formula, space group, case, method, remark, result, experiment
S2SeSn4Te, C2/m, -, r2SCAN, -, lattice constant a 14.10 Å; lattice constant b 4.249 Å; lattice constant c 7.320 Å; density 5.724 g/cm³; mean distance to the nearest neighbour 2.918 Å; β of the conventional cell 99.50 °, -
As3Ga4P, P3m1, -, BEEF-vdW, -, volume 23.3 Å³/atom, -
SiO2, Pna21, -, r2SCAN+rVV10, -, volume 14.0 Å³/atom, SiO2 (P3221): volume = 12.55 Å³/atom (diffraction)
CsCl-type RuV, -, +1% biaxial strain in the (110) plane, MS1, -, volume 13.5 Å³/atom, unstrained RuV (Pm-3m): volume = 13.50 Å³/atom (diffraction)
IrNi, Pm-3m, on the lattice of IrAl, vdW-DF2, -, density of states within about 0.2 eV of the Fermi level 1.657 states/eV per atom; mean Fermi velocity 3.288 10⁵ m/s; largest spin moment on one atom 0.000 μB, -
zincblende HgS, -, +3% biaxial strain in the (001) plane, optPBE-vdW, -, "energy relative to the unstrained cell 4.548 meV/atom; mean in-plane stress, positive in tension 0.899 GPa", -
Bi3GaSeTe5, Pm, -, rVV10, -, volume 33.6 Å³/atom, -
BrF4Li, I-4, -, r2SCAN, -, static dielectric constant 4.9, -
BaHfS3, R-3c, -, PBEsol, doubtful, mean electronic relative permittivity 9.483; long-wavelength refractive index (mean over directions) 3.079, -
MgO, -, -, PET-OMat-S (machine-learned potential), -, volume 9.6 Å³/atom, "volume = 9.33 Å³/atom (298 K, diffraction)"
Na2Mg2Si2O7, P-31m, -, evGW@r2SCAN, -, calculated smallest direct gap 7.894 eV, -
CdPb4Te5, I4/mmm, -, PBEsol, -, lowest optical phonon at the zone centre (negative if imaginary) -39.18 cm⁻¹, -